InGaZnO4 (R3m), Ga_{Zn} (q = 0) center, supercell size: 28 atoms, reference: pure elements / PBEsol / ΔEf -0.31 eV
BaBiO2Cl (Cmcm), (100) surface, 11.6 Å film / HSE06 / computed Eg^dir 3.054 eV; vs experimental value: bulk BaBiO2Cl (Cmcm): band gap = 3.71 eV (powder, UV-vis diffuse reflectance)
Fe5Ni (R-3m) / MACE-MPA-0 (machine-learned potential) / C11 71.03 GPa / C12 71.34 GPa / C13 73.56 GPa / C33 93.28 GPa / C44 24.08 GPa
TaSSe (P21/m), sheet, 3 layers / rev-vdW-DF2 / vacuum work function 5.05 eV
HfTi2N3(110) surface (I4/mmm), film 8.7 angstroms in thickness / PBE / vacuum work function 2.49 eV
MoSTe (P3m1), V_{S} (q = 0) center (site 1 of 4), 36 atoms per supercell / r2SCAN+rVV10 / computed highest occupied to lowest unoccupied eigenvalue gap 0.000 eV
Be5ZnO6 (Cm), V_{O} (q = 0) center (site 1 of 6), supercell size: 36 atoms, reference: pure elements / LDA / ΔEf 8.10 eV
In3PSb2 (Imm2), (010) surface, 13.4 Å film / PBE (remark: doubtful: it includes the strain energy of another functional's geometry) / surface formation energy 0.35 J/m²
HgZnS2 (P3m1), Ga_{Hg} center (site 3 of 3), 1/9 substitution / revPBE+D3(BJ) (remark: doubtful: it includes the strain energy of another functional's geometry) / ΔE_sub -0.79 eV
LiCuZr4Sb6 (I-42m) / PBE / electronic DOS in a window of about ±0.4 eV centered on the Fermi energy 0.554 states/eV per atom
Na2SrCdSb2 (Pmc2_1), V_{Sb} (q = 0) center (next to 2 Cd, 6 Na and 1 Sr), supercell size: 24 atoms, reference: pure elements / r2SCAN+rVV10 (remark: doubtful: it includes the strain energy of another functional's geometry) / ΔEf 2.40 eV
CdSnTe3 (R3m) / PBEsol / electronic DOS in a window of about ±0.4 eV centered on the Fermi energy 0.580 states/eV per atom
Co3Pd(100) surface (Imm2), film 3.9 angstroms in thickness / PBEsol / electronic DOS in a window of about ±0.2 eV centered on the Fermi energy 1.173 states/eV per atom / spin polarization near the Fermi level -71.54 % / largest atomic spin magnetic moment 1.997 Bohr magnetons
Li4RhH4(001) surface (I4/m), film 6.0 angstroms in thickness / revPBE / electronic DOS in a window of about ±0.2 eV centered on the Fermi energy 0.156 states/eV per atom
Ag2CuAl2(001) surface (Immm), film 6.8 angstroms in thickness / AM05 / vacuum work function 4.11 eV
zinc-blende SiGe(110) surface, H-terminated 21.8 Å slab / PBEsol / E_vac − E_VBM 4.33 eV